Computed values

Task: estimate the r²SCAN result for Zn₃Cd₃S₄Se₂ (P1, no. 1).
Answer: volume 23.4 Å³/atom

Task: estimate the r²SCAN result for substitutional Cd on the Ca site (CdCa) in ordered Sr₀.₅Ca₀.₅RhGe (P4mm, no. 99) (site fraction 1/4).
Answer: lattice constant a 4.171 Å, lattice constant c 7.405 Å, mean distance from the doped site to its 8 nearest neighbours 3.051 Å and change in volume per atom -1.372 %

Task: estimate the DFT-LDA result for TaNbP2 (C2) (remark: doubtful: it includes the strain energy of another functional's geometry).
Answer: formation energy -1.07 eV/atom

Q: What does r2SCAN+rVV10 give for the (110) surface of RuNi4Al5 (P4/mmm) (8.3 Å film)?
A: The work function is 4.88 eV.

Task: estimate the HSE result for a (101) slab of RhPt (P4/nmm, no. 129) (10.2 Å thin film) (remark: doubtful).
Answer: density of states within about 0.2 eV of the Fermi level 0.964 states/eV per atom

Task: estimate the r2SCAN-L result for a two-dimensional structure of VMoNbS₆ (Cm, no. 8) (2 monolayers).
Answer: density of states within about 0.2 eV of the Fermi level 0.402 states/eV per atom

Q: What does TM give for substitutional Ge on the Ag site (GeAg) in α-silver gallate (R-3m, no. 166) (site fraction 1/7) (remark: doubtful)?
A: The net spin moment of the cell is 0.490 μB and the largest spin moment on one atom is 0.117 μB.

Q: What does PET-MAD-S 1.6+D3(BJ) (machine-learned potential) give for YLuCl₂Br₄ (C2, no. 5)?
A: The volume is 33.0 Å³/atom.

Task: estimate the GGA-PBEsol result for substitutional Mo on the Co site (MoCo) in PtCoO₂ delafossite (site fraction 1/7).
Answer: substitution energy 0.43 eV

Task: estimate the optPBE-vdW result for a (100) slab of TbIr₂Si₂ (P4/nmm, no. 129) (6.1 Å thin film).
Answer: density of states within about 0.2 eV of the Fermi level 1.349 states/eV per atom, spin polarisation near the Fermi level -62.21 % and largest spin moment on one atom 5.681 μB

Task: estimate the PBEsol+D3 result for the (110) surface of Ba3In2Ge4 (C2/m) (8.4 Å film) (remark: doubtful: it includes the strain energy of another functional's geometry).
Answer: surface energy 0.80 J/m2

Task: estimate the r²SCAN result for the (11-20) surface of ZrTiAs2 (R3m) (7.3 Å film).
Answer: calculated band gap 0.00 eV

In experiments on In0.5Ga0.5N (alloy, wurtzite, P63mc), the band gap is 1.75 eV (film, 295 K, optical absorption).
Q: What does evGW0@r2SCAN give for a neutral In-on-Ga antisite defect (InGa) in ordered In₀.₅Ga₀.₅N (P-4m2, no. 115) (32-atom simulation cell)?
A: The calculated widest gap near the Fermi level is 1.016 eV and the calculated gap between filled and empty levels is 1.016 eV.

Q: What does GGA-PBEsol give for a (11-20) slab of Cr₄ZnC₂P (P-6m2, no. 187) (7.2 Å thin film)?
A: The mean distance to the nearest neighbour is 2.033 Å, the distance between the film's outermost nuclei is 6.429 Å and the shortest distance between two atoms is 1.872 Å.

Task: estimate the r²SCAN result for the neutral He interstitial (Heᵢ) in WCr₄Al (F-43m, no. 216) (24-atom simulation cell).
Answer: density of states within about 0.4 eV of the Fermi level 0.631 states/eV per atom

Q: What does GGA-PBEsol give for substitutional Te on the P site (TeP) (4-fold site) in β-tungsten diphosphide (site fraction 1/24)?
A: The density of states within about 0.4 eV of the Fermi level is 0.194 states/eV per atom.

Q: What does r²SCAN give for ordered Ta₂.₅Nb₀.₅Cd₂ (Cmmm, no. 65)?
A: The mean distance from Nb to its 8 nearest neighbours is 2.785 Å.

Task: estimate the r2SCAN+D3(BJ) result for Mo₃VTe₂Se₆ (Pm, no. 6).
Answer: density of states within about 0.4 eV of the Fermi level 0.401 states/eV per atom

Task: estimate the DD-r2SCANH result for substitutional P on the O site (PO) (site 4 of 4) in YScTa₂O₈ (C2, no. 5) (site fraction 1/16).
Answer: calculated gap between filled and empty levels 2.236 eV, net spin moment of the cell 1 μB and largest spin moment on one atom 0.354 μB

Q: What does DD-RSH-CAM give for Se substituting for Br in Cs3Cl2Br (P-3m1) (1 in 4)?
A: The calculated gap between filled and empty levels is 3.734 eV, the net spin moment of the cell is 1 μB and the largest spin moment on one atom is 0.541 μB.

Task: estimate the PET-MAD-S 1.6 (machine-learned potential) result for CaPt₂GaSi (P4/nmm, no. 129).
Answer: bulk modulus 106 GPa

Task: estimate the GGA-PBEsol result for ScCuSnS3 (Cmc21) (remark: doubtful).
Answer: electron effective mass 0.75 m_e

Task: estimate the SOGGA result for the (110) surface of Fe4Co3PtNi2 (P4mm) (8.0 Å film).
Answer: calculated band gap 0.00 eV

Task: estimate the HSE06+D3(BJ) result for ZrI₂Cl (Amm2, no. 38) (remark: doubtful).
Answer: calculated widest gap near the Fermi level 0.830 eV

Q: What does HSE give for a (11-20) slab of KBaBi (P6₃/mmc, no. 194) (12.1 Å thin film)?
A: The calculated smallest direct gap is 0.314 eV.

Q: What does r²SCAN give for a neutral vacancy on the Pt sublattice (VPt) in TaPt₂ (Immm, no. 71) (27-atom simulation cell)?
A: The mean outward shift of the defect site's first shell of neighbours is -0.039 Å and the largest shift of a host atom is 0.110 Å.

Task: estimate the HSE result for a (001) slab of Ni₆AuZn₅ (P2/m, no. 10) (18.7 Å thin film) (remark: doubtful: the cell's symmetry or starting geometry may have kept it from a lower structure).
Answer: work function 4.72 eV

Q: What does HSE give for the (010) surface of BaIn2Ga (Amm2) (12.6 Å film)?
A: The work function is 3.37 eV.

Task: estimate the HSE result for a (110) slab of AuInSn (F-43m, no. 216) (4.7 Å thin film) (remark: doubtful).
Answer: density of states within about 0.2 eV of the Fermi level 0.477 states/eV per atom

Task: estimate the r²SCAN result for Cd₃HgZn₃Te₇ (Cm, no. 8).
Answer: lattice constant a 14.95 Å, lattice constant b 4.491 Å and lattice constant c 13.51 Å

Task: estimate the HSE12s result for the (11-20) surface of Hf2InC (R3m) (9.8 Å film).
Answer: density of states within about 0.2 eV of the Fermi level 0.579 states/eV per atom

Q: What does SevenNet-l3i5 (machine-learned potential) give for a neutral vacancy on the N sublattice (VN) (next to 6 Ti) in Zr₂Ti₂CrN₅ (R3m, no. 160) (relative to the pure elements, supercell of 40 atoms)?
A: The formation energy is 2.70 eV.